Computed values

Calculations on trigonal VCr2 (P-3m1) with GGA-PBE yield a DOS at the Fermi level of 1.071 states/eV per atom and an average Fermi velocity of 3.621 10⁵ m/s.

With GGA-PBE, we obtain for phenacite-type Ge3N4 (+1% isotropic strain within the (0001) plane) a lowest optical phonon frequency at Γ (imaginary shown as negative) of 105.6 cm-1, an orientationally averaged electronic relative permittivity εr,∞ of 5.349 and a direction-averaged n(0) of 2.313. In experiments on unstrained Ge3N4 (Fd-3m), the refractive index is 2.4 (Brillouin scattering combined with laser ultrasonics).